* Nb1 Se1 Te1, two-dimensional structure, two monolayers in the same orientation, selenium above niobium: r2SCAN+rVV10 density of states within about 0.2 eV of the Fermi energy 0.984 states/eV per atom
* La2 N4 V1 W1 (space group Pmmm), (3+3) SL: DFT (PBEsol) volume per atom 13.6 Å³/atom
* Co4 Si4 Ti1 Zr1 (space group P4/mmm), (1+1) SL: PET-OMat-S (machine-learned potential) G_VRH 85.08 GPa, Hill Young's modulus EH 219.4 GPa, ν_VRH 0.290, longitudinal wave velocity of the polycrystalline aggregate 6.851 km/s, polycrystalline transverse sound velocity 3.729 km/s, Debye characteristic temperature from elastic data 523.7 K
* Sc2 Se3, two-dimensional structure, two monolayers in the same orientation, selenium above selenium: N12-SX CBM depth below vacuum 4.55 eV
* Ge1 Mo1 Si1 Ta1 Ti2 (space group Pm), (2+2) SL: DFT (LDA) (remark: doubtful: it includes the strain energy of another functional's geometry) ΔEf -0.45 eV per atom
* Cu1 Pd1 Te4 (space group P2/m): DFT (r2SCAN) lattice parameter a 5.302 Å, cell length b 3.999 Å, lattice parameter c 7.147 Å, density ρ 7.456 g/cm³, mean nearest-neighbour distance 2.667 Å, β angle of the conventional unit cell 90.58 °
* Hf3 Ni1 Pt2 (space group P2_1/m): hybrid DFT (HSE06) computed band-gap energy 0.00 eV
* Ag1 Hf2 Hg1 Ni8 (space group P-4m2), (1+1) SL: DFT (r2SCAN) density ρ 12.08 g/cm³, mean nearest-neighbour distance 2.520 Å, lattice parameter a 4.797 Å, lattice parameter c 6.779 Å, mean bond length at the Hg site for 16-fold coordination 2.852 Å, mean bond length at the Ag site for 16-fold coordination 2.833 Å
* P2 Po3 (space group R-3m): rev-vdW-DF2 (remark: doubtful) density of states within about 0.4 eV of the Fermi energy 0.338 states/eV per atom
* Fe2Ga (space group P-3m1): PET-OMat-S (machine-learned potential) ΔEf -0.11 eV per atom
* Ba1 H1 Mg1 Sb1 (space group P4/nmm): hybrid DFT (HSE06) directional harmonic mean hole mass ⟨1/mh*⟩⁻¹ 0.402 mₑ
* Cu1 Ge1 Ni1 Zn2 (space group P2/m), (1+1) SL: hybrid DFT (HSE06) ΔEf -0.14 eV per atom
* orthorhombic SiS2 (space group Ibam): G0W0+BSE binding energy of the first direct exciton 1.295 eV, refractive index at λ = 589 nm from the Bethe–Salpeter equation 2.022
* Hf2 Nb4 Sc1 Zr1 (space group Cmm2), (1+1) SL: DFT (r2SCAN) density of states within about 0.4 eV of the Fermi energy 1.395 states/eV per atom
* Co3 Ir3 Ti2 (space group R-3m), (1+1) SL: DFT (r2SCAN) (remark: doubtful: a missing or small moment may come from starting with too little spin, or none) ΔEf -0.41 eV per atom
* As1 Sb1 Si1 Zn1 (space group I2_12_12_1), (1+1) SL: DFT (LDA) (remark: doubtful: it includes the strain energy of another functional's geometry) ΔEf -0.02 eV per atom
* C4 Cu2 K1 Rb1 (space group P4/mmm), (1+1) SL: DFT (PBEsol) directional harmonic mean hole mass ⟨1/mh*⟩⁻¹ 0.992 mₑ
* C2 Cu1 K1 (space group P4_2/mmc): DFT (LDA) (remark: doubtful: it relaxed to a cell whose proportions differ from the given one's by over 8%) volume per atom 20.5 Å³/atom; vs measured: volume 22.92 Å³/atom (diffraction)
* As2 Mo1 (space group Cmc2_1): hybrid DFT (HSE06) computed band-gap energy 0.00 eV; vs measured: As2 Mo1 (C2/m): band gap 0 eV (a metal, no gap)
* Bi1 K2 S2 Sb1 Te2 (space group Pm), (1+1) SL: DFT (PBEsol) computed band-gap energy 0.85 eV
* CdTiAlGa (space group Pmmm), 1 + 1 superlattice: hybrid DFT (HSE06) computed band-gap energy 0.00 eV
* Al1 Br8 Cu2 In1 (space group C2), (1+1) SL: DFT (PBEsol) computed band-gap energy 1.35 eV
* In1 Sc1 Te2 (space group P-6m2), (2+2) SL: PET-OMat-S (machine-learned potential) ΔEf -0.80 eV per atom
* Pt2Rh2CuAl3 (space group Pmmm), 3 + 3 superlattice: DFT (r2SCAN) volume per atom 13.6 Å³/atom